First-principles data

Formula & Symmetry & System & Theory & Calculated band gap [eV] & expt. \\
\hline
beta-BeO & - & (100) plane strained biaxially by +3% & HSE06 hybrid DFT & 8.72 & unstrained BeO (wurtzite, P63mc): band gap 10.6 eV \\
Mn-Cu-Ga compound MnCu2Ga & Fm-3m, no. 225 & relaxed from Fm-3m & DFT (PBEsol) & 0.00 & - \\
ZnS & P63mc & +2.4% uniaxial strain along [11-20], other dimensions held & HSE06 hybrid DFT & 3.24 & unstrained ZnS (phase not stated): band gap 3.54 eV (bulk) \\
Ta-Co compound Ta2Co7 & C2/m, no. 12 & - & HSEsol & 0.00 & - \\